Computed values

With LDA, we obtain for A15 V3Pt (Pm-3n) a volume of 13.2 Å³/atom. As measured, V3Pt (Pm-3n) has a volume of 13.95 Å³/atom (diffraction).
Calculations on W (Cccm) with SOGGA yield a volume of 16.0 Å³/atom. When W (Im-3m) is measured, the volume is 15.85 Å³/atom (298 K, diffraction).
With GGA-PBEsol, we obtain for SrAg2Al (R3m, #160) a volume of 24.5 Å³/atom.
Calculations on AlBP2 (Pmn21, #31) with PET-OMat-S (machine-learned potential) yield a volume of 15.9 Å³/atom.
With HSE, we obtain for SnCdSeTe (P4mm, #99) a volume of 28.3 Å³/atom.
With PET-OMat-S (machine-learned potential), we obtain for Mo2Si3C5 (R3m, #160) a volume of 11.4 Å³/atom.
Calculations on Te (P3121, #152) (at 1.5 GPa) with r2SCAN+D3(BJ) yield a volume of 32.2 Å³/atom. In the lab, Te (P3121) at ambient pressure shows a volume of 33.99 Å³/atom (diffraction).
Calculations on AgGaSeTe (Cc, #9) with r²SCAN yield a volume of 27.7 Å³/atom.
With BEEF-vdW, we obtain for Hf2CN (P63/mmc, #194) a volume of 12.5 Å³/atom.
With PET-OMAD-S (machine-learned potential), we obtain for ZrNiSi2 (P4/nmm, #129) a volume of 14.9 Å³/atom.
Calculations on Ca2Ge (Fm-3m, #225) with PET-OMat-S (machine-learned potential) yield a volume of 31.2 Å³/atom. In experiments on Ca2Ge (P63mc), the volume is 31.39 Å³/atom (diffraction).
With HSE, we obtain for CaZnVO4 (Imma, #74) a volume of 12.3 Å³/atom.